Compound  Symmetry  Case  Method  Remark  Result  lab value
B2NP  P3m1  -  r²SCAN  -  calculated largest spacing between adjacent energy levels near the Fermi level 0.668 eV; calculated energy separation between the highest filled and lowest empty states 0.668 eV  -
ScCl3 (scandium(III) chloride)  R-3  +1.5% biaxial strain in the (0001) plane  HSE06  -  calculated largest spacing between adjacent energy levels near the Fermi level 5.233 eV; calculated energy separation between the highest filled and lowest empty states 5.233 eV  -
MgZn2O3  P2_1  neutral zinc vacancy (site 2 of 2), 24 atoms per supercell  PBEsol+D3  -  calculated largest spacing between adjacent energy levels near the Fermi level 1.523 eV; calculated energy separation between the highest filled and lowest empty states 0.000 eV  MgZn2O3 (alloy, P63mc): band gap 3.99 eV (film, optical transmission)
Ba2ZrSnO6  P4/mmm  lutetium dopant on a barium site, substituted fraction x = 1/6  r²SCAN  -  calculated largest spacing between adjacent energy levels near the Fermi level 2.419 eV; calculated energy separation between the highest filled and lowest empty states 0.000 eV  undoped BaZr0.5Sn0.5O3 (alloy, Pm-3m): band gap 4.2 eV (UV-vis diffuse reflectance at room temperature)
In2GaP3  P3m1  -  B3LYP  -  calculated largest spacing between adjacent energy levels near the Fermi level 1.695 eV; calculated energy separation between the highest filled and lowest empty states 1.695 eV  -
SiO2 (silicon dioxide)  P2_13  -  GGA-PBE  -  calculated largest spacing between adjacent energy levels near the Fermi level 5.594 eV; calculated energy separation between the highest filled and lowest empty states 5.594 eV  SiO2 (amorphous): band gap 8.9 eV (approximate)
GeAsSe  -  sheet  PBE+D3(BJ)  -  calculated largest spacing between adjacent energy levels near the Fermi level 1.839 eV; calculated energy separation between the highest filled and lowest empty states 1.839 eV  -
Ge3Si7  Cm  -  HSEsol  -  calculated largest spacing between adjacent energy levels near the Fermi level 1.070 eV; calculated energy separation between the highest filled and lowest empty states 1.070 eV  Si0.70Ge0.30 (alloy, amorphous): optical gap 1.5 eV (film, hydrogenated amorphous alloy)
alpha-iron trifluoride  -  -  HSE03  not the ground state  calculated largest spacing between adjacent energy levels near the Fermi level 3.559 eV  -
wurtzite silicon carbide  -  gallium dopant on a silicon site, -0.75% (0001) epitaxial strain, dopant fraction 1/18  optB88-vdW  -  calculated largest spacing between adjacent energy levels near the Fermi level 2.239 eV; calculated energy separation between the highest filled and lowest empty states 0.000 eV  undoped SiC (2H, P63mc): band gap 3.2 eV
InAlPAs  R3m  neutral arsenic antisite on the indium site, 28 atoms per supercell  PW91  -  calculated largest spacing between adjacent energy levels near the Fermi level 0.777 eV; calculated energy separation between the highest filled and lowest empty states 0.777 eV  -
HfPtS2Se2  Pm  neutral platinum antisite on the hafnium site, 24 atoms per supercell  HSE06@PBE  -  calculated largest spacing between adjacent energy levels near the Fermi level 1.199 eV; calculated energy separation between the highest filled and lowest empty states 1.199 eV  -
BaSrTi2O6  P4mm  neutral Ti vacancy (6-fold site), 30-atom cell  GGA-PBE  doubtful: the moment doesn't fit the electron count, so bands are partly filled on this k-mesh  calculated largest spacing between adjacent energy levels near the Fermi level 1.330 eV; calculated energy separation between the highest filled and lowest empty states 0.000 eV  BaSrTi2O6 (alloy, Pm-3m): band gap 3.46 eV (film, optical absorption edge)
YNbO4 (yttrium niobate)  P2_1  -  HSE06  -  calculated largest spacing between adjacent energy levels near the Fermi level 4.273 eV; calculated energy separation between the highest filled and lowest empty states 4.273 eV  YNbO4 (C2/c): optical gap 4.3 eV (luminescence excitation spectrum)
KLiTe  P4/nmm  neutral tellurium vacancy, 24-atom simulation cell, -1% equibiaxial strain parallel to (001)  PBE0@PBE  -  calculated largest spacing between adjacent energy levels near the Fermi level 1.679 eV; calculated energy separation between the highest filled and lowest empty states 1.648 eV  -
tetragonal BaO2  I4/mmm  Ca substituting for Ba, 1 in 8  vdW-DF-cx  -  calculated largest spacing between adjacent energy levels near the Fermi level 2.661 eV; calculated energy separation between the highest filled and lowest empty states 2.661 eV  -
Ag2S (silver sulphide)  Cmcm  -1% biaxial strain in the (001) plane  PBE+D3(BJ)  -  calculated largest spacing between adjacent energy levels near the Fermi level 1.323 eV; calculated energy separation between the highest filled and lowest empty states 1.323 eV  unstrained Ag2S (monoclinic, P21/c): band gap 1.0 eV
ZnSiN2  R3m  In substituting for Si, 1 in 7  GGA-PBEsol  -  calculated largest spacing between adjacent energy levels near the Fermi level 0.722 eV; calculated energy separation between the highest filled and lowest empty states 0.000 eV  -
SrCaCd4P4  C2/m  neutral Cd vacancy (site 1 of 2), 30-atom cell  optB88-vdW  -  calculated largest spacing between adjacent energy levels near the Fermi level 0.771 eV; calculated energy separation between the highest filled and lowest empty states 0.000 eV  -
Na3BiO4  P2/c  Sn substituting for Bi, 1 in 4  HSE06  -  calculated largest spacing between adjacent energy levels near the Fermi level 1.812 eV; calculated energy separation between the highest filled and lowest empty states 1.675 eV; M_tot per cell 1 Bohr magnetons; largest on-site spin moment 0.424 Bohr magnetons  undoped Na3BiO4 (monoclinic, P2/c): band gap 2.61 eV (powder)
half-Heusler HfNiSn  F-43m  Al substituting for Sn, 1 in 8  GGA-PBEsol  -  calculated largest spacing between adjacent energy levels near the Fermi level 0.412 eV; calculated energy separation between the highest filled and lowest empty states 0.000 eV  HfNiSn (F-43m): band gap 0.49 eV (roughly, above 200 K, from the activation of conduction, on a single crystal)
Cs2Tl2Cl3F3  R3m  neutral cesium vacancy (12-fold site), 30 atoms per supercell  HSEsol  doubtful  calculated largest spacing between adjacent energy levels near the Fermi level 2.084 eV; M_tot per cell 0.500 Bohr magnetons; largest on-site spin moment 0.147 Bohr magnetons  -
In3Ga5N8  P3m1  -  HSE06@PBE  -  calculated largest spacing between adjacent energy levels near the Fermi level 1.255 eV; calculated energy separation between the highest filled and lowest empty states 1.255 eV  -
MgCd2Se3  P21  In substituting for Mg, 1 in 4  GGA-PBEsol  -  calculated largest spacing between adjacent energy levels near the Fermi level 0.789 eV; calculated energy separation between the highest filled and lowest empty states 0.000 eV  -
ScIn2AlO6  R3  zinc dopant on an indium site (site 2 of 2), Zn doping level: 12.5%  GGA-PBEsol  -  calculated largest spacing between adjacent energy levels near the Fermi level 2.612 eV; calculated energy separation between the highest filled and lowest empty states 0.000 eV  -
Hf3Si3N8  R3  -  r²SCAN  -  calculated largest spacing between adjacent energy levels near the Fermi level 3.252 eV; calculated energy separation between the highest filled and lowest empty states 3.252 eV  -
Be3MgO4  I-42m  -  GGA-PBE  -  calculated largest spacing between adjacent energy levels near the Fermi level 5.697 eV; calculated energy separation between the highest filled and lowest empty states 5.697 eV  -
Si6ON7  P1  closely spaced dopants  HSE06@PBE  -  calculated largest spacing between adjacent energy levels near the Fermi level 3.385 eV; calculated energy separation between the highest filled and lowest empty states 3.385 eV  -
In2Ga2Se3Te  P3m1  -  HSE06@PBE  -  calculated largest spacing between adjacent energy levels near the Fermi level 0.749 eV; calculated energy separation between the highest filled and lowest empty states 0.749 eV  -
Al4Se3S  P3m1  -  r2SCAN+rVV10  -  calculated largest spacing between adjacent energy levels near the Fermi level 1.503 eV; calculated energy separation between the highest filled and lowest empty states 1.503 eV  -
Cd4SSe3  P3m1  neutral native sulfur interstitial, 32 atoms per supercell  HSE06@PBE  -  calculated largest spacing between adjacent energy levels near the Fermi level 1.348 eV; calculated energy separation between the highest filled and lowest empty states 1.348 eV  -
Sc3GaAlN5  Cm  neutral Sc vacancy (site 2 of 3), 30-atom cell  r²SCAN  -  calculated largest spacing between adjacent energy levels near the Fermi level 1.782 eV; calculated energy separation between the highest filled and lowest empty states 0.000 eV  -